As5Ta3 (Pmmm), under 12 GPa by PBEsol → atomic volume 15.8 Å^3/atom
Ca2Sc2CAs2 (P-6m2), +1.2% uniaxial strain along [0001] by r2SCAN → atomic volume 23.5 Å^3/atom
Bi2GeSTe3 (Imm2) by PBE → atomic volume 33.3 Å^3/atom
fcc Ir (Fm-3m) by SCAN → atomic volume 13.6 Å^3/atom [observed: volume 14.15 Å³/atom (diffraction)]